rVV10 run on C4H16Cl4FeN2 in P21/c, no. 14, at p = 2 GPa finished: volume = 9.9 Å³ per atom [lab value: C4H16Cl4FeN2 (P21/c) at ambient pressure: volume 11.92 Å³/atom (173 K, diffraction)]
SG4 run on Mg6Si2NF in Fm-3m finished: formation energy = -0.65 eV per atom
PET-OMat-S (machine-learned potential) run on Zr5NbC2As2 in Amm2, no. 38 finished: B0 = 150 GPa
r2SCAN meta-GGA run on CaMn2NbO6 in P1 finished: speed of sound (shear waves, polycrystal) = 3.444 km s⁻¹, Debye characteristic temperature from elastic data = 503.9 K